DFT results

When Ti3Mn2Fe (P4/mmm) (+3% biaxial strain in the (001) plane) is calculated with PET-OMat-S (machine-learned potential), the lowest zone-center optical phonon frequency (negative if imaginary) is 99.25 cm⁻¹.
As measured, unstrained SiC (4H, P63mc) has a band gap of 3.3 eV (approximate). When 4H-SiC (P63mc) (-3.6% biaxial strain in the (0001) plane) is calculated with DFT (r2SCAN), the computed bandgap is 2.3 eV.
Experiment gives AlCuS2 (I-42d) a volume of 18.38 Å³/atom (diffraction). We ran DFT (PBEsol) on AlCuS₂ (R3̄m, rhombohedral) and found that its cell volume per atom is 18 Å³ per atom.
When Cl₄Rb₃Tl (I4/mmm, tetragonal) is calculated with DFT (PBEsol), the cell volume per atom is 34 Å³ per atom.
When Al₂C₄TiW₅ (P3m1, trigonal) is calculated with PET-OMAD-S (machine-learned potential), the bulk modulus K is 219 GPa.
We ran DFT (PBEsol) on beta-Ga2O3 (C2/m) (+1% biaxial strain in the (001) plane) and found that its E(ε) − E(0) is 2.159 meV per atom and its mean in-plane stress (negative in compression) is 3.269 GPa.
We ran PET-MAD-S 1.6 (machine-learned potential) on CdS₂TeZn₂ (Imm2, orthorhombic) (remark: without LO-TO splitting) and found that its ω_max(Γ) is 296 cm⁻¹.
Experiment gives unstrained CaO (NaCl type, Fm-3m) a refractive index of 1.84 (average over various wavelengths). Experiment gives unstrained CaO (rocksalt, Fm-3m) an electronic permittivity of 3.33. When rock-salt CaO (ε_biax = -0.8% in the (111) plane) is calculated with DFT (LDA), the lowest zone-center optical phonon frequency (negative if imaginary) is 299.1 cm⁻¹, the ε∞ (isotropic average) is 3.884, the directionally averaged long-wavelength refractive index is 1.971 and the extraordinary minus ordinary refractive index is 0.006.
We ran DFT (r2SCAN) on C₄Sc₅Y (C2/m, monoclinic) and found that its N(E) within ~0.4 eV of EF is 0.378 states/eV per atom, its Γ-point frequency of the computational cell's topmost phonon branch is 630.5 cm⁻¹ and its energy relative to the composition-weighted average of Y₃C₂ and Sc₃C₂ in their P3̄m1 forms is 32.95 meV per atom.
When ClGaO (P2₁/m, monoclinic) is calculated with DD-PBE0, the computed bandgap is 5.3 eV.
We ran DFT (r2SCAN) on CoCu₂IrS₄ (Pm, monoclinic) (remark: doubtful) and found that its lattice angle β of the conventional cell is 107.0 deg.
When ordered In₀.₂₅Al₀.₇₅Sb₀.₂₅As₀.₇₅ (P3m1, trigonal) (ε_biax = +1.5% in the (101̄0) plane) is calculated with DFT (r2SCAN), the lowest zone-center optical phonon frequency (negative if imaginary) is 41.85 cm⁻¹.
When ordered GeS₀.₅Se₀.₅Te (P3m1, trigonal) is calculated with rVV10+SOC, the computed bandgap is 0.0 eV.
We ran DFT (PBEsol) on BeCdP₄SiSn (I4̄, tetragonal) and found that its ε∞ (isotropic average) is 11.37 and its directionally averaged long-wavelength refractive index is 3.372.
When Ca2NiPtGa (Imm2) (at 6 GPa) is calculated with DFT (r2SCAN), the lattice parameter a is 4.069 Å, the lattice constant b is 8.611 Å, the length of lattice vector c is 5.361 Å, the theoretical density is 7.137 g/cm³, the average nearest-neighbor distance is 2.627 Å and the shortest Ca nearest-neighbour distance is 2.913 Å.
When IrGaGe (F-43m) is calculated with SCAN, the computed bandgap is 0.0 eV.
When ordered PtGeTe₀.₅S₀.₅ (P2₁, monoclinic) (pressure: 10 GPa) is calculated with DFT (r2SCAN), the lowest zone-center optical phonon frequency (negative if imaginary) is 97.56 cm⁻¹.
We ran MACE-MPA-0 (machine-learned potential) on Y3HfZn4 (P4/mmm) and found that its Hill-averaged shear modulus GH is 28.10 GPa, its Young's modulus (Voigt–Reuss–Hill average) is 72.51 GPa, its stiffness matrix element C11 is 73.67 GPa, its stiffness matrix element C12 is 46.77 GPa, its stiffness matrix element C13 is 49.37 GPa and its stiffness matrix element C33 is 81.10 GPa.
When IrSi (Pnma) is measured, the formation enthalpy is -133.89 kJ/mol, or -0.69383 eV/atom. When MnP-type IrSi (Pnma, orthorhombic) is calculated with hybrid DFT (HSE06) (remark: doubtful: it includes the strain energy of another functional's geometry), the enthalpy of formation is -0.8 eV/atom.
We ran DFT (r2SCAN) on ordered Ga₀.₂Al₀.₈Sb (I4̄m2, tetragonal) and found that its bulk modulus K is 56 GPa.
When CuHfNi₂ (I4/mmm, tetragonal) is calculated with DFT (PBEsol), the cell volume per atom is 13 Å³ per atom.
When Cu3S4Sb (I-42m) is measured, the volume is 19.49 Å³/atom (diffraction). When Cu₃S₄Sb (P4̄3m, cubic) is calculated with DFT (r2SCAN), the cell volume per atom is 19 Å³ per atom.
We ran DFT (PBEsol) on Ta2Nb2AsN3 (Pmm2) (-0.8% biaxial strain in the (001) plane) and found that its N(E) within ~0.2 eV of EF is 0.150 states/eV per atom, its E(ε) − E(0) is 2.926 meV per atom and its mean in-plane stress (negative in compression) is -4.748 GPa.
We ran MACE-MPA-0 (machine-learned potential) on AuGaTe₂ (I4̄2d, tetragonal) ([110] axis strained uniaxially by +1.2%) and found that its E(ε) − E(0) is 0.572 meV per atom and its uniaxial tensile stress (negative in compression) is 0.491 GPa.
When ordered In₀.₂Al₀.₈P₀.₆As₀.₄ (Imm2, orthorhombic) (ε_biax = -3.6% in the (001) plane, all other strains zero) is calculated with GFN1-xTB (tight binding) (remark: without LO-TO splitting), the ω_max(Γ) is 474 cm⁻¹.
When Pd₂W (Immm, orthorhombic) (ε_biax = +2% in the (001) plane) is calculated with r²SCAN+D3(BJ), the cell volume per atom is 15 Å³ per atom.
We ran DFT (PBEsol) on FeTi₂ (Cmcm, orthorhombic) and found that its N(E) within ~0.2 eV of EF is 0.767 states/eV per atom.
When SnSi5 (I-4m2) is calculated with GFN1-xTB (tight binding), the Hill-averaged shear modulus GH is 36.87 GPa, the Young's modulus (Voigt–Reuss–Hill average) is 96.05 GPa, the stiffness matrix element C11 is 139.0 GPa, the stiffness matrix element C12 is 39.95 GPa, the stiffness matrix element C13 is 62.99 GPa and the stiffness matrix element C33 is 120.2 GPa.
When AgCdSn (I4mm, tetragonal) is calculated with BEEF-vdW, the computed bandgap is 0.0 eV.
We ran PET-OMat-S (machine-learned potential) on AlInTe2 (Cm) and found that its cell volume per atom is 29 Å³ per atom.
When MgNbPd₆ (P4/mmm, tetragonal) is calculated with hybrid DFT (HSE06), the computed bandgap is 0.0 eV.
We ran MACE-MPA-0 (machine-learned potential) on ordered NiGe₀.₅Si₀.₅ (Pmc2₁, orthorhombic) (remark: without LO-TO splitting) and found that its ω_max(Γ) is 342 cm⁻¹.